First-principles data

According to revPBE, Ca4TeS3 [Pm-3m] (remark: doubtful: it includes the strain energy of another functional's geometry) has a mixing enthalpy with respect to Fm-3m CaS and Fm-3m CaTe of 91.79 meV per atom.
At the PBEsol level, LiAgSb2 [P4/nmm] shows a softest optical mode frequency at q = 0 (negative if unstable) of -46.63 1/cm.
At the PBE level, half-Heusler ZrNiGe [F-43m] shows an atomic volume of 17.0 Å^3/atom.
At the MEAM (force field) level, B2 nickel monoaluminide shows an atomic volume of 11.9 Å^3/atom. In experiments on NiAl (Pm-3m), the volume is 11.96 Å³/atom (diffraction).